Task: estimate the DFT-r2SCAN result for As4CdMgSi2 (I-4, #82).
Answer: maximum phonon frequency 416 cm^-1, frequency of the highest longitudinal optical (LO) mode at the Γ point 407 cm^-1, average phonon frequency 212 cm^-1, ΘD from the first moment of the phonon DOS 408 K, largest gap in the phonon spectrum 58 cm^-1 and zero-point vibrational energy 39.5 meV atom⁻¹

Task: estimate the DFT-r2SCAN result for Ca4Nb2O9 (P2_1/c, #14).
Answer: maximum phonon frequency 801 cm^-1, frequency of the highest longitudinal optical (LO) mode at the Γ point 801 cm^-1, average phonon frequency 336 cm^-1, ΘD from the first moment of the phonon DOS 645 K, largest gap in the phonon spectrum 54 cm^-1 and zero-point vibrational energy 62.5 meV atom⁻¹

Q: What does DFT-r2SCAN give for Sc3CuO (Cmcm)?
A: The maximum phonon frequency is 386 cm^-1, the average phonon frequency is 220 cm^-1, the ΘD from the first moment of the phonon DOS is 423 K, the largest gap in the phonon spectrum is 0 cm^-1, the zero-point vibrational energy is 41.0 meV atom⁻¹ and the specific heat cv at 298 K is 0.524 kJ/(kg K).

Q: What does DFT-r2SCAN give for Zn2SeS (P-4m2)?
A: The maximum phonon frequency is 322 cm^-1, the frequency of the highest longitudinal optical (LO) mode at the Γ point is 321 cm^-1, the average phonon frequency is 183 cm^-1, the ΘD from the first moment of the phonon DOS is 351 K, the largest gap in the phonon spectrum is 29 cm^-1 and the zero-point vibrational energy is 34.0 meV atom⁻¹.

Q: What does r²SCAN+U give for Rb2KCrF6 (I4/m)?
A: The maximum phonon frequency is 596 cm^-1, the frequency of the highest longitudinal optical (LO) mode at the Γ point is 593 cm^-1, the average phonon frequency is 223 cm^-1, the ΘD from the first moment of the phonon DOS is 428 K, the largest gap in the phonon spectrum is 104 cm^-1 and the zero-point vibrational energy is 41.4 meV atom⁻¹.

Task: estimate the DFT-r2SCAN result for AgCuO8Se2 (P-1, #2).
Answer: maximum phonon frequency 903 cm^-1, average phonon frequency 371 cm^-1, ΘD from the first moment of the phonon DOS 712 K, largest gap in the phonon spectrum 238 cm^-1, zero-point vibrational energy 69.0 meV atom⁻¹ and specific heat cv at 298 K 0.489 kJ/(kg K)

Task: estimate the r²SCAN+rVV10 result for O17Pb15Ti (Pmm2, #25).
Answer: maximum phonon frequency 846 cm^-1, frequency of the highest longitudinal optical (LO) mode at the Γ point 791 cm^-1, average phonon frequency 236 cm^-1, ΘD from the first moment of the phonon DOS 452 K, largest gap in the phonon spectrum 102 cm^-1 and zero-point vibrational energy 43.9 meV atom⁻¹

Task: estimate the DFT-r2SCAN result for BeTe (F-43m).
Answer: maximum phonon frequency 537 cm^-1, frequency of the highest longitudinal optical (LO) mode at the Γ point 496 cm^-1, average phonon frequency 280 cm^-1, ΘD from the first moment of the phonon DOS 537 K, largest gap in the phonon spectrum 251 cm^-1 and zero-point vibrational energy 52.0 meV atom⁻¹

Q: What does r²SCAN+U give for NiTiTeO6 (P-31c)?
A: The maximum phonon frequency is 727 cm^-1, the frequency of the highest longitudinal optical (LO) mode at the Γ point is 726 cm^-1, the average phonon frequency is 400 cm^-1, the ΘD from the first moment of the phonon DOS is 767 K, the largest gap in the phonon spectrum is 16 cm^-1 and the zero-point vibrational energy is 74.3 meV atom⁻¹.

Q: What does DFT-r2SCAN give for CaAu2F8 (I422)?
A: The maximum phonon frequency is 634 cm^-1, the frequency of the highest longitudinal optical (LO) mode at the Γ point is 631 cm^-1, the average phonon frequency is 273 cm^-1, the ΘD from the first moment of the phonon DOS is 524 K, the largest gap in the phonon spectrum is 218 cm^-1 and the zero-point vibrational energy is 50.8 meV atom⁻¹.

As measured, AuSi3Sr (I4mm) has a Debye temperature of 410 K (polycrystal, calorimetric, low-temperature specific heat).
Q: What does DFT-r2SCAN give for AuSi3Sr (I4mm, #107)?
A: The maximum phonon frequency is 356 cm^-1, the average phonon frequency is 191 cm^-1, the ΘD from the first moment of the phonon DOS is 367 K, the largest gap in the phonon spectrum is 0 cm^-1, the zero-point vibrational energy is 35.6 meV atom⁻¹ and the specific heat cv at 298 K is 0.311 kJ/(kg K).

Task: estimate the r²SCAN+rVV10 result for BiGeTe3 (C2/m) (remark: may be too low, without LO-TO splitting).
Answer: maximum phonon frequency 175 cm^-1

Task: estimate the r²SCAN+U result for FeNiO3 (R3, #146).
Answer: maximum phonon frequency 637 cm^-1, frequency of the highest longitudinal optical (LO) mode at the Γ point 621 cm^-1, average phonon frequency 366 cm^-1, ΘD from the first moment of the phonon DOS 702 K, largest gap in the phonon spectrum 14 cm^-1 and zero-point vibrational energy 68.0 meV atom⁻¹

Measurements on Sm3Ga5O12 (Ia-3d) find a Debye temperature of 512 K (garnet, from elastic constants).
Q: What does DFT-r2SCAN give for Sm3Ga5O12 (Ia-3d)?
A: The maximum phonon frequency is 729 cm^-1, the average phonon frequency is 355 cm^-1, the ΘD from the first moment of the phonon DOS is 680 K, the largest gap in the phonon spectrum is 11 cm^-1, the zero-point vibrational energy is 66.0 meV atom⁻¹ and the specific heat cv at 298 K is 0.387 kJ/(kg K).

Q: What does r²SCAN+U give for orthorhombic lutetium chromite?
A: The maximum phonon frequency is 704 cm^-1, the average phonon frequency is 367 cm^-1, the ΘD from the first moment of the phonon DOS is 704 K, the largest gap in the phonon spectrum is 66 cm^-1, the zero-point vibrational energy is 68.2 meV atom⁻¹ and the specific heat cv at 298 K is 0.343 kJ/(kg K).

Q: What does DFT-r2SCAN give for tetrapalladium sulfide (P-42_1c, #114)?
A: The maximum phonon frequency is 325 cm^-1, the average phonon frequency is 149 cm^-1, the ΘD from the first moment of the phonon DOS is 285 K, the largest gap in the phonon spectrum is 39 cm^-1, the zero-point vibrational energy is 27.7 meV atom⁻¹ and the specific heat cv at 298 K is 0.259 kJ/(kg K).

Task: estimate the r²SCAN+U result for Ba3Mn2O9Zr (P6_3/mmc, #194).
Answer: maximum phonon frequency 781 cm^-1, average phonon frequency 325 cm^-1, ΘD from the first moment of the phonon DOS 624 K, largest gap in the phonon spectrum 27 cm^-1, zero-point vibrational energy 60.5 meV atom⁻¹ and specific heat cv at 298 K 0.393 kJ/(kg K)

Task: estimate the DFT-r2SCAN result for RhSbTe (P2_13, #198).
Answer: maximum phonon frequency 236 cm^-1, frequency of the highest longitudinal optical (LO) mode at the Γ point 236 cm^-1, average phonon frequency 156 cm^-1, ΘD from the first moment of the phonon DOS 299 K, largest gap in the phonon spectrum 0 cm^-1 and zero-point vibrational energy 29.0 meV atom⁻¹

Q: What does DFT-r2SCAN give for Bi3NF6 (Pbcm)?
A: The maximum phonon frequency is 651 cm^-1, the average phonon frequency is 215 cm^-1, the ΘD from the first moment of the phonon DOS is 413 K, the largest gap in the phonon spectrum is 18 cm^-1, the zero-point vibrational energy is 40.1 meV atom⁻¹ and the specific heat cv at 298 K is 0.294 kJ/(kg K).

Q: What does r²SCAN+rVV10 give for δ-CsPbI3 (Pnma)?
A: The maximum phonon frequency is 121 cm^-1, the frequency of the highest longitudinal optical (LO) mode at the Γ point is 121 cm^-1, the average phonon frequency is 61 cm^-1, the ΘD from the first moment of the phonon DOS is 116 K, the largest gap in the phonon spectrum is 0 cm^-1 and the zero-point vibrational energy is 11.3 meV atom⁻¹.

Task: estimate the DFT-r2SCAN result for MnS2Se2V2 (C2/m, #12) (remark: may be too low, without LO-TO splitting).
Answer: maximum phonon frequency 330 cm^-1

Task: estimate the r²SCAN+rVV10 result for ordered CdTe0.5S0.5 (P-4m2, #115).
Answer: maximum phonon frequency 275 cm^-1, frequency of the highest longitudinal optical (LO) mode at the Γ point 272 cm^-1, average phonon frequency 134 cm^-1, ΘD from the first moment of the phonon DOS 258 K, largest gap in the phonon spectrum 62 cm^-1 and zero-point vibrational energy 25.0 meV atom⁻¹

Q: What does DFT-r2SCAN give for C2Cs2Pd (P-3m1, #164)?
A: The maximum phonon frequency is 1862 cm^-1, the average phonon frequency is 286 cm^-1, the ΘD from the first moment of the phonon DOS is 548 K, the largest gap in the phonon spectrum is 1275 cm^-1, the zero-point vibrational energy is 53.2 meV atom⁻¹ and the specific heat cv at 298 K is 0.267 kJ/(kg K).

Task: estimate the r²SCAN+rVV10 result for CsS4Sb2 (P-1, #2).
Answer: maximum phonon frequency 477 cm^-1, average phonon frequency 163 cm^-1, ΘD from the first moment of the phonon DOS 312 K, largest gap in the phonon spectrum 128 cm^-1, zero-point vibrational energy 30.2 meV atom⁻¹ and specific heat cv at 298 K 0.323 kJ/(kg K)

Task: estimate the r²SCAN+rVV10 result for InAlSeS2 (Cmc21).
Answer: maximum phonon frequency 517 cm^-1, frequency of the highest longitudinal optical (LO) mode at the Γ point 517 cm^-1, average phonon frequency 214 cm^-1, ΘD from the first moment of the phonon DOS 411 K, largest gap in the phonon spectrum 43 cm^-1 and zero-point vibrational energy 39.9 meV atom⁻¹

Task: estimate the DFT-r2SCAN result for MgSeO4 (Cmce).
Answer: maximum phonon frequency 1017 cm^-1, frequency of the highest longitudinal optical (LO) mode at the Γ point 1017 cm^-1, average phonon frequency 408 cm^-1, ΘD from the first moment of the phonon DOS 783 K, largest gap in the phonon spectrum 275 cm^-1 and zero-point vibrational energy 75.9 meV atom⁻¹

Q: What does DFT-r2SCAN give for Y3Ge5 (Fdd2)?
A: The maximum phonon frequency is 225 cm^-1, the average phonon frequency is 142 cm^-1, the ΘD from the first moment of the phonon DOS is 272 K, the largest gap in the phonon spectrum is 7 cm^-1, the zero-point vibrational energy is 26.4 meV atom⁻¹ and the specific heat cv at 298 K is 0.303 kJ/(kg K).

Q: What does DFT-r2SCAN give for BaZr3O4F6 (Fm-3m)?
A: The maximum phonon frequency is 691 cm^-1, the average phonon frequency is 320 cm^-1, the ΘD from the first moment of the phonon DOS is 614 K, the largest gap in the phonon spectrum is 29 cm^-1, the zero-point vibrational energy is 59.5 meV atom⁻¹ and the specific heat cv at 298 K is 0.478 kJ/(kg K).

Q: What does r²SCAN+U give for holmium orthoferrite (HoFeO3)?
A: The maximum phonon frequency is 655 cm^-1, the average phonon frequency is 332 cm^-1, the ΘD from the first moment of the phonon DOS is 636 K, the largest gap in the phonon spectrum is 27 cm^-1, the zero-point vibrational energy is 61.7 meV atom⁻¹ and the specific heat cv at 298 K is 0.367 kJ/(kg K).

Q: What does DFT-r2SCAN give for reznitskyite (CaFMgO4V)?
A: The maximum phonon frequency is 941 cm^-1, the frequency of the highest longitudinal optical (LO) mode at the Γ point is 941 cm^-1, the average phonon frequency is 378 cm^-1, the ΘD from the first moment of the phonon DOS is 725 K, the largest gap in the phonon spectrum is 188 cm^-1 and the zero-point vibrational energy is 70.2 meV atom⁻¹.

Task: estimate the DFT-r2SCAN result for BaBiO2Cl (Cmcm).
Answer: maximum phonon frequency 583 cm^-1, frequency of the highest longitudinal optical (LO) mode at the Γ point 583 cm^-1, average phonon frequency 217 cm^-1, ΘD from the first moment of the phonon DOS 417 K, largest gap in the phonon spectrum 0 cm^-1 and zero-point vibrational energy 40.4 meV atom⁻¹

Q: What does DFT-r2SCAN give for AsDyPt (P6_3/mmc, #194)?
A: The maximum phonon frequency is 250 cm^-1, the average phonon frequency is 120 cm^-1, the ΘD from the first moment of the phonon DOS is 231 K, the largest gap in the phonon spectrum is 58 cm^-1, the zero-point vibrational energy is 22.3 meV atom⁻¹ and the specific heat cv at 298 K is 0.167 kJ/(kg K).